First-principles data

stannite Cu2MnSnS4
functional: r2SCAN
Néel temperature: 15 K
TMF: 32 K
Weiss temperature: -55 K
measured: Néel temperature 8.8 K (for Mn, of the Mn moments, by neutron diffraction and magnetic susceptibility, on a single crystal), Curie-Weiss temperature -25 K (for Mn, from the magnetic susceptibility, on a single crystal)

ZrMoCr (space group Imma, orthorhombic)
functional: r2SCAN
Néel temperature: 637 K
TMF: 1090 K
Weiss temperature: -875 K
energy width of the spin-wave spectrum: 455 meV
highest magnon speed: 160 km/s
lowest spin-wave speed c_min: 120 km/s

Tl4MnBr6 (space group P4/mnc, tetragonal)
functional: r2SCAN+U+rVV10
Néel temperature: 1.3 K
TMF: 1.9 K
Weiss temperature: -3.6 K
energy width of the spin-wave spectrum: 0.23 meV
highest magnon speed: 0.14 km/s

Mg14FeVO16 (space group Pmmm)
functional: r2SCAN
Néel temperature: 116 K
TMF: 283 K
Weiss temperature: -265 K
energy width of the spin-wave spectrum: 55 meV
highest magnon speed: 21 km/s